Calculated properties

DFT (r2SCAN) predicts that AlN (+3.6% biaxial strain in the (0001) plane) has a low-frequency dielectric constant of 8.9. As measured, unstrained AlN (wurtzite, P63mc) has a static permittivity of 9.14.
DFT-PBE predicts that rock-salt ClLi has a low-frequency dielectric constant of 15.4. Experimentally, it has a static permittivity of 11.95 (tabulated).
DFT-PBEsol predicts that F8Na3Pa (space group I4/mmm) (-1.2% uniaxial strain along [001]) has a low-frequency dielectric constant of 6.6.
DFT-PBE predicts that F2GaH (space group P4/mmm) (remark: doubtful) has a low-frequency dielectric constant of 26.7.
DFT-PBE predicts that cubic K2SiF6 (space group Fm-3m) (+1.6% uniaxial strain along [001]) has a low-frequency dielectric constant of 6.2.
DFT-PBEsol predicts that O4SiSn (space group Cmmm) (-3% biaxial strain in the (001) plane, other dimensions held) has a low-frequency dielectric constant of 11.9.
DFT-PBEsol predicts that tetragonal O3PbTi (space group P4mm) (+1% biaxial strain in the (001) plane) (remark: doubtful) has a low-frequency dielectric constant of 146.7. Experiment gives unstrained O3PbTi (P4mm) a static permittivity of 200 (ceramic, approximate).
DFT-PBEsol gives GeO8Si3 (space group Cmmm) (-1.6% biaxial strain in the (001) plane) a low-frequency dielectric constant of 10.7.
DFT-PBE predicts that GeMg4O8Si (space group P3m1) has a low-frequency dielectric constant of 8.6.
DFT-PBE predicts that Al4As4GaP (space group R3m) (+2% biaxial strain in the (0001) plane, other dimensions held) (remark: doubtful) has a low-frequency dielectric constant of 12.7.
DFT-PBE predicts that double perovskite Ba2MgO6W has a low-frequency dielectric constant of 23.6. Experiment gives it a static permittivity of 19 (complex perovskite, at microwave frequency).
DFT-PBEsol predicts that FMg2ScSe3 (space group P-6m2) (-1.5% biaxial strain in the (0001) plane) has a low-frequency dielectric constant of 20.3.
DFT-PBEsol gives MgZn2Te3 (space group Imm2) a low-frequency dielectric constant of 10.2.
DFT-PBE gives RbAu (space group Pm-3m) (+1.5% biaxial strain in the (001) plane) a low-frequency dielectric constant of 10.2.
DFT-PBEsol gives wurtzite SeZn (space group P6_3mc) (+1.5% biaxial strain in the (0001) plane) (remark: doubtful) a low-frequency dielectric constant of 10.3. In the lab, unstrained SeZn (cubic, F-43m) shows a static permittivity of 9.1 (300 K).
PBE+D3(BJ) gives NaH2N (space group P42/ncm) a low-frequency dielectric constant of 6.9.